Simulation summary

According to DFT-PBEsol, CaCuP [P63/mmc] (+3% uniaxial strain along [0001], other dimensions held) (remark: without LO-TO splitting) has a top zone-centre optical mode of 303 1/cm.
In experiments on unstrained HfO2 (P21/c), the highest zone-centre phonon is 773 cm⁻¹ (Raman scattering). According to DFT-PBE, HfO2 [P42/nmc] (+3% uniaxial strain along [100]) (remark: without LO-TO splitting) has a top zone-centre optical mode of 643 1/cm.